Simulation summary

| crystal | space group | theory | calculated band-gap energy [eV] | measured |
|---|---|---|---|---|
| orthorhombic inverse perovskite Sr3SiO | - | DD-RSH-CAM with spin-orbit coupling | 0.71 | band gap 0.84 eV (powder, diffuse reflectance) |
| SnGe3Se4 | R3 | B3LYP | 2.12 | - |
| B1 AgF | - | HSEsol | 1.15 | band gap 2.8 eV (rocksalt, indirect) |
| GdFeNi2 | P63/mmc | r²SCAN | 0.00 | - |